DFT results

## tetragonal Co₄Ag₂AlSn (P4/mmm), 1/1 SL
r2SCAN meta-GGA results
remark: doubtful: it relaxed to a cell whose proportions differ from the given one's by over 8%
mean atomic volume: 13.9 Å³/atom

## CuAl2-type Cr₂B
SevenNet-0 (machine-learned potential) results
mean atomic volume: 9.4 Å³/atom
experimental value: volume 9.67 Å³/atom (diffraction)

## hexagonal SnZnTe₂ (P6₃mc)
rev-vdW-DF2 results
mean atomic volume: 33.6 Å³/atom

## tetragonal ordered TaZrInAl₀.₅Ga₀.₅ (P4mm), 1/1 SL
DFT (PBEsol) results
mean atomic volume: 18.6 Å³/atom

## rhombohedral Ba₂La₄FeCo (R3m), 2/2 SL
r2SCAN+rVV10 results
mean atomic volume: 35.5 Å³/atom

## hexagonal AlB₂ (P6/mmm)
PET-OMAD-S (machine-learned potential) results
mean atomic volume: 8.5 Å³/atom

## rhombohedral Y₁₀CP (R3̄m), 1/1 SL
r2SCAN meta-GGA results
mean atomic volume: 29.8 Å³/atom

## orthorhombic LaAsTe (Pnma)
DFT (PBEsol) results
mean atomic volume: 27.7 Å³/atom
experimental value: volume 28.05 Å³/atom (153 K, diffraction)

## GeSeS (P-4m2), 2 + 2 superlattice
rev-vdW-DF2 results
mean atomic volume: 23.9 Å³/atom

## trigonal Co₂PtNi₃ (P3m1)
DFT (PBEsol) results
mean atomic volume: 11.5 Å³/atom

## Ni4GeSi (P4/mmm)
r2SCAN meta-GGA results
mean atomic volume: 12.7 Å³/atom

## Ba2ZrTiO6 (P4/mmm), 1 + 1 superlattice
PET-OMat-S (machine-learned potential) results
mean atomic volume: 14.2 Å³/atom

## rhombohedral KErO₂ (R3̄m)
SevenNet-l3i5 (machine-learned potential) results
mean atomic volume: 16.1 Å³/atom
experimental value: volume 15.78 Å³/atom (diffraction)

## W6SnPb (Pm-3), 1 + 1 superlattice
SCAN results
mean atomic volume: 16.5 Å³/atom

## WCr5 (Cmmm)
r2SCAN meta-GGA results
mean atomic volume: 12.1 Å³/atom

## tetragonal ZrNi₂Si₂ (I4/mmm)
DFT (PBEsol) results
mean atomic volume: 13.4 Å³/atom
experimental value: volume 13.61 Å³/atom (diffraction)